Calculated properties

Calculations on As1 I5 Mg4 in P-62m with vdW-DF-cx yield an electron effective mass of 0.22 electron masses.

Calculations on a sheet of MoTe2 (-2.4% biaxial strain in its plane) with HSE yield an electron affinity of 3.52 eV.

With r²SCAN, we obtain for In6SbBi in P-6m2 a theoretical band gap of 0.00 eV.

With r²SCAN, we obtain for hexagonal ReB2 in P63/mmc a lattice constant a of 2.907 Å, a lattice constant c of 7.471 Å, a density of 12.62 g/cm³, a mean distance to the nearest neighbour of 1.959 Å, a shortest distance from B to its first shell of neighbours of 1.825 Å and a longest distance from B to its first shell of neighbours of 1.825 Å. When ReB2 (P63/mmc) is measured, a = 2.9, c = 7.478 Å (hexagonal, powder) and the density is 12.68 g/cm³ (hexagonal, theoretical density).

Calculations on SiO2 (silica) in P6_222 (-1.5% biaxial strain in the (10-10) plane) with GGA-PBE yield a theoretical band gap of 6.27 eV. In experiments on unstrained SiO2 (amorphous, fused silica), the band gap is 9.0 eV (298 K).

With HSE06@PBE, we obtain for La1 Mg4 Na1 Sb4 in P2/m (on the lattice of NaMg4LaBi4) a theoretical smallest direct gap of 0.962 eV.

Calculations on Bi2O3 (bismuth oxide) in P-3m1 (at 3 GPa) with r²SCAN yield a volume of 15.0 Å³ per atom. Measurements on Bi2O3 (P-421c) at ambient pressure find a volume of 16.91 Å³/atom (diffraction).

With GGA-PBEsol, we obtain for ordered Zr0.5Ti0.5O2 in Pc (+1.8% shear strain between [001] and [010]) an energy relative to the unstrained cell of 0.874 meV/atom and a shear stress of 1.421 GPa.

With GGA-PBE, we obtain for ScN (scandium nitride) in F-43m (on the lattice of GaN) (remark: doubtful) an elastic constant C11 of 281.6 GPa.

Calculations on Cu5NiSn2 in Pmm2 (+0.8% uniaxial strain along [010]) with GGA-PBE yield a lattice constant a of 4.335 Å, a lattice constant b of 5.455 Å, a lattice constant c of 4.840 Å, a density of 8.906 g/cm³, a mean distance to the nearest neighbour of 2.632 Å and a shortest distance from Sn to its first shell of neighbours of 2.670 Å.

Calculations on In4 N8 Sc3 Y1 in P3m1 (-2% biaxial strain in the (11-20) plane) with GGA-PBEsol yield a volume of 14.9 Å³ per atom.

Calculations on Pd1 Pt1 Si1 in P-62m (-1% biaxial strain in the (0001) plane) with SevenNet-l3i5 (machine-learned potential) yield a lowest optical phonon at the zone centre (negative if imaginary) of 37.65 cm⁻¹.

With GGA-PBEsol, we obtain for Sc3Al2BN6 in Cm a theoretical smallest direct gap of 2.461 eV.

With HSE06@PBE, we obtain for MgCd2SeTe2 in Cm (+3% uniaxial strain along [010]) a theoretical smallest direct gap of 1.805 eV.

Calculations on Cs3BrI2 in P4/mmm with LDA yield a formation energy of -1.98 eV per atom.

Calculations on ordered In0.5Al0.5Sb in P3m1 with PBE+D3 yield a theoretical smallest direct gap of 0.473 eV.

With r²SCAN+D3(BJ), we obtain for GaS (gallium(II) sulfide) in R3m (+3.6% uniaxial strain along [0001]) an electron effective mass of 0.48 electron masses.

With PBE0@PBE, we obtain for ordered Sn0.125Si0.875 in Pm a theoretical band gap of 1.26 eV.

Calculations on a nanosheet of PbO (lead(II) oxide) (+2.4% uniaxial strain in its plane, at right angles to a shortest lattice vector) with GGA-PBE yield a hole mass (harmonic mean over directions) of 2.764 m_e, an energy relative to the unstrained cell of 0.493 meV/atom and a uniaxial stress, positive in tension of 0.314 N/m.

Calculations on Mg1 O2 Sn1 in P4mm with r²SCAN+D3(BJ) yield a theoretical smallest direct gap of 2.514 eV.

With GGA-PBE, we obtain for Al1 As1 Au1 Cl1 in R3m an electron effective mass of 0.22 electron masses.

Calculations on Nb1 W3 in Fm-3m with GGA-PBE yield a lowest optical phonon at the zone centre (negative if imaginary) of 166.8 cm⁻¹.

Calculations on Cr1 Li1 S1 Se1 in R3m with GGA-PBE yield a hole mass (harmonic mean over directions) of 2.422 m_e and a largest spin moment on one atom of 2.952 μB.

With GGA-PBEsol, we obtain for Co1 Ru1 Si4 in R-3m a volume of 13.6 Å³ per atom.

With GGA-PBEsol, we obtain for Ga2BP3 in Imm2 a formation energy of -0.29 eV per atom.

With HSE, we obtain for Al1 Ge2 S5 Sb1 in P3m1 a theoretical smallest direct gap of 0.982 eV.

With GGA-PBE, we obtain for rutile-type zirconia in P4_2/mnm (-2.4% biaxial strain in the (100) plane) (remark: without LO-TO splitting) a highest zone-center phonon of 762 cm⁻¹. As measured, unstrained ZrO2 (monoclinic, P21/c) has a highest zone-centre phonon of 757 cm⁻¹ (highest Raman-active mode, Raman spectroscopy).

With GGA-PBEsol, we obtain for SnGe7 in P-43m (remark: without LO-TO splitting) a highest zone-center phonon of 269 cm⁻¹. Experimentally, Ge0.875Sn0.125 (alloy, diamond cubic, biaxially strained, Fd-3m) has a highest zone-centre phonon of 291.1 cm⁻¹ (film, 300 K, Raman spectroscopy).

Calculations on rhombohedral potassium niobate (-2.4% uniaxial strain along [11-20]) with GGA-PBE yield an energy relative to the unstrained cell of 2.560 meV/atom and a uniaxial stress, positive in tension of -2.813 GPa.

Calculations on Ir1 Ni1 Si2 in Pmn2_1 (+1.5% biaxial strain in the (001) plane) with rSCAN yield a density of states within about 0.2 eV of the Fermi level of 0.165 states/eV per atom.

Calculations on PbZrO3 (lead zirconate) in Pm-3m (on the lattice of PbTiO3) with WC yield a theoretical smallest direct gap of 2.301 eV.

With GFN1-xTB (tight binding), we obtain for ordered In0.2Ga0.2Al0.6P in Imm2 (+2.4% biaxial strain in the (010) plane, other dimensions held) an energy relative to the unstrained cell of 12.81 meV/atom and a mean in-plane stress, positive in tension of 3.594 GPa.